{"formula": "CoGa₄Sc₅(110)", "sg": "P4/mmm, tetragonal", "case": "9.1 Å thick film", "xc": "r²SCAN", "net magnetic moment μ [μB/atom]": 0.0}
{"formula": "HfNTi₄", "sg": "P1̄, triclinic", "case": "Fe on the Ti site (Fe_Ti) (14-fold site), on 1 of 24 sublattice sites", "xc": "PBEsol", "remark": "doubtful", "net magnetic moment of the simulation cell (spin only) [μB]": 0.998, "largest on-site spin moment [μB]": 1.016}
{"formula": "Mg₂O₈V₃(100)", "sg": "C2/m, monoclinic", "case": "9.8 Å thick film", "xc": "r²SCAN", "ionization potential (IP) [eV]": 3.3}
{"formula": "ZrGeO₄ (zirconium orthogermanate)", "sg": "I4₁/amd, tetragonal", "xc": "rigid-ion Morse (force field)", "V/N [Å^3/atom]": 12, "measured": "ZrGeO4 (I41/a): volume 10.41 Å³/atom (diffraction)"}